{"compound": "ordered Sn0.5Ge0.5Se", "space_group": "Cm", "method": "rVV10", "highest zone-centre vibration of the computed cell [cm⁻¹]": 219.8, "energy of mixing from GeSe and SnSe in the I4/m structure [meV/atom]": 6.176}
{"compound": "AlCuTiPt", "space_group": "P42/mmc", "method": "HSE06 hybrid DFT", "remark": "doubtful", "volume [Å³/atom]": 14.2}
{"compound": "silicon", "space_group": "Ia-3", "method": "r2SCAN meta-GGA", "volume [Å³/atom]": 18.4, "measured": "volume 18.26 Å³/atom (diffraction)"}
{"compound": "PbSnGe2", "space_group": "Pmc21", "method": "r²SCAN+rVV10", "volume [Å³/atom]": 29.8}
{"compound": "GaAuHf4", "space_group": "I422", "method": "PET-MAD-S 1.6 (machine-learned potential)", "volume [Å³/atom]": 20.1}
{"compound": "AlLaF6", "space_group": "Fm-3m", "method": "r2SCAN meta-GGA", "formation energy [eV/atom]": -4.14}
{"compound": "Sc6SiGeC2", "space_group": "Fm-3m", "method": "v2-sregTM", "density of states within about 0.2 eV of the Fermi level [states/eV per atom]": 0.470}
{"compound": "AcAgOSe", "space_group": "P4/nmm", "system": "+1.5% biaxial strain in the (110) plane, other dimensions held", "method": "HSE06 hybrid DFT", "calculated smallest direct gap [eV]": 1.887}